DFT results

Ti₂NbVO₈ (space group P2/m)
functional: hybrid DFT (HSE06)
largest local magnetic moment (spin contribution): 1.814 μB

CsErO₂ (space group R3̄m)
functional: PBEsol+SOC
largest local magnetic moment (spin contribution): 2.705 μB
magnitude of the largest atomic orbital magnetic moment: 4.097 μB

Ba2MnP2O8 (space group C2/m), +1.6% biaxial strain in the (001) plane, other dimensions held
functional: DFT-PBEsol
largest local magnetic moment (spin contribution): 4.204 μB
elastic strain energy: 4.238 meV/atom
⟨σ_∥⟩ (tension positive): 2.520 GPa

Co₄NiVS₈ (space group R3m), +3% biaxial strain in the (0001) plane
functional: r2SCAN+rVV10
largest local magnetic moment (spin contribution): 2.213 μB

MgV₂O₄ (space group I4₁/amd)
functional: DFT-PBEsol
largest local magnetic moment (spin contribution): 1.548 μB
lab value: ordered moment = 0.7 μB (for V, neutron diffraction)

Li₁₄Mn₂O₉ (space group P3̄), +1% biaxial strain in the (0001) plane
functional: r2SCAN+rVV10
largest local magnetic moment (spin contribution): 3.972 μB
elastic strain energy: 0.848 meV/atom
⟨σ_∥⟩ (tension positive): 1.457 GPa

GdO₂ (space group C2/m)
functional: PBEsol+U
largest local magnetic moment (spin contribution): 6.847 μB

Hf₂TiVO₈ (space group Pmm2)
functional: LDA+U
largest local magnetic moment (spin contribution): 1.003 μB

SeO₄ (space group C2/c)
functional: B3LYP
remark: not the ground state
largest local magnetic moment (spin contribution): 0.521 μB

ordered Hf₀.₅Ti₀.₅MoO₄ (space group P2/m)
functional: hybrid DFT (HSE06)
largest local magnetic moment (spin contribution): 1.700 μB

KNp2Te6 (space group Immm), +1% biaxial strain in the (001) plane
functional: r2SCAN+SOC
remark: doubtful: the k-mesh, or the interpolation on it, may be too coarse
largest local magnetic moment (spin contribution): 3.303 μB

CdMnGe (space group P4/nmm), on the lattice of CdMnSi
functional: r2SCAN+rVV10
remark: doubtful
largest local magnetic moment (spin contribution): 2.662 μB

BaRuO₄ (space group I4₁/amd)
functional: SCAN
largest local magnetic moment (spin contribution): 0.281 μB

CuS₂O₇ (space group P1̄), at 3 GPa
functional: GAM
largest local magnetic moment (spin contribution): 0.633 μB

LiFeHfZrO₆ (space group R3)
functional: r2SCAN+rVV10
largest local magnetic moment (spin contribution): 4.057 μB

BaVCl₆ (space group R3̄), spins parallel
functional: TASK
largest local magnetic moment (spin contribution): 1.167 μB